{"formula": "WTeS", "sg": "R3m", "xc": "r2SCAN+D4", "computed E_g (direct) [eV]": 1.65}
{"formula": "BaPbFe4O8", "sg": "#149", "xc": "r2SCAN+U", "largest atomic magnetic moment [μ_B]": 3.64, "magnetisation μ_0M [T]": 0.00, "lowest energy among non-FM spin configurations, referenced to FM [meV per magnetic atom]": -362}
{"formula": "cubic perovskite RbMgF3", "sg": "Pm-3m", "xc": "HSE06", "computed energy band gap [eV]": 9.46}
{"formula": "ZnHfO3", "sg": "#161", "xc": "HSE06", "enthalpy of formation [eV atom⁻¹]": -2.73}
{"formula": "Tl3AsSe3", "sg": "#160", "case": "nonmagnetic calculation", "xc": "PBE", "enthalpy of formation [eV atom⁻¹]": -0.32}
{"formula": "EuOs2P2", "sg": "#139", "xc": "r²SCAN", "magnetization M [μB/atom]": 1.37}
{"formula": "ZnBeCl4", "sg": "I-4", "xc": "PBE", "volume [Å³ per atom]": 25.4}
{"formula": "Fe3Al2Si3", "sg": "#2", "xc": "HSE06", "computed E_g (direct) [eV]": 1.16, "measured": "band gap 0.18 eV (polycrystal, Arrhenius plot of resistivity)"}